{"compound": "MoWSeTe3", "space_group": "P3m1", "method": "rev-vdW-DF2", "atomic volume [Å³ per atom]": 24.1}
{"compound": "fluorite-type strontium chloride", "space_group": "Fm-3m", "system": "initial structure: Pbcn", "method": "PBE+D3(BJ)", "atomic volume [Å³ per atom]": 28.4, "lab value": "volume 28.23 Å³/atom (diffraction)"}